KSnSb (P63mc): theory against experiment

Lattice constant c: expt.: 13.141 Å (diffraction); 13.15 Å (experimental value quoted from Lii and Haushalter) | calculated: PBEsol 13.01 Å; r2SCAN 13.1 Å
Volume: expt.: 35.89 Å³/atom (diffraction) | calculated: r2SCAN+rVV10 35.94 Å³/atom; PET-MAD-S 1.6 (machine-learned potential) 36.54 Å³/atom; PBEsol 35.84 Å³/atom; HSE06+D3 34.15 Å³/atom; HSE06 36.86 Å³/atom; PET-OMAD-S (machine-learned potential) 35.57 Å³/atom; rev-vdW-DF2 36.5 Å³/atom; TPSS 37.47 Å³/atom; MS2 36.19 Å³/atom; PET-OMAD-S+D3(BJ) (machine-learned potential) 33.4 Å³/atom; LDA 33.92 Å³/atom; r2SCAN 36.81 Å³/atom; WC 35.64 Å³/atom; PBE 37.86 Å³/atom
Band gap: expt.: 0.54 eV (powder, diffuse reflectance) | calculated: MS2 0.65 eV; TPSS 0.36 eV; r2SCAN+rVV10 0.58 eV; rSCAN 0.50 eV; PBEsol 0.28 eV; GW (G0W0@PBE) 0.41 eV; HSE06 with spin-orbit coupling 0.56 eV; r2SCAN 0.55 eV; HSE06+D3 0.82 eV; LDA 0.22 eV; HSE06 0.72 eV; WC 0.26 eV; PBE 0.23 eV; G0W0 with spin-orbit coupling 0.85 eV
Lattice constant a: expt.: 4.35 Å (diffraction); 4.352 Å (298 K, powder XRD) | calculated: r2SCAN 4.416 Å; PBEsol 4.369 Å